Calculations on ZnHg₆S₇ (No. 119) with MACE-MPA-0 (machine-learned potential) yield a bulk modulus B_0 of 50 GPa. Calculations on PbOs (No. 198) with r²SCAN yield a bulk modulus B_0 of 144 GPa. Calculations on AlYO₃ (No. 167) with PET-OMat-S (machine-learned potential) (remark: doubtful: the cell is unstable against strain in DFT) yield a bulk modulus B_0 of 192 GPa. Experiment gives AlYO3 (Pnma) a bulk modulus of 192 GPa (isothermal equation of state from diffraction to 8.8 GPa). With PBE+D3(BJ), we obtain for MgTe (No. 225) (P3121 starting geometry) (remark: doubtful) a bulk modulus B_0 of 55 GPa.